Calculated properties

According to PET-OMat-S (machine-learned potential), Ag2 Ba1 Se2 Si1 Te2 (C2) has an E_form of -0.65 eV atom⁻¹.
At the DFT (PBEsol) level, silver gallium selenide (P-4m2) shows a V/N of 24.3 Å^3/atom. Measurements on AgGaSe2 (I-42d) find a volume of 24.42 Å³/atom (diffraction).
According to r2SCAN meta-GGA, VTa2 (P-3m1) (on the lattice of VMo2) has a D(E) averaged from about 0.2 eV below to about 0.2 eV above EF of 1.271 states/eV per atom, a mean carrier speed at the Fermi energy of 3.651 10⁵ m/s, a Drude plasma energy ħω_p averaged over directions of 7.252 eV, a free-carrier plasma energy in the ab plane of 6.985 eV, a bare c-axis plasma frequency ωp,c of 7.759 eV and a mean ρ0 × λ over crystal directions of 4.853 10⁻¹⁶ Ω m².
At the DD-r²SCANH level, Br6 Cd1 Sn1 (R-3) shows a calculated minimum vertical band gap of 2.632 eV.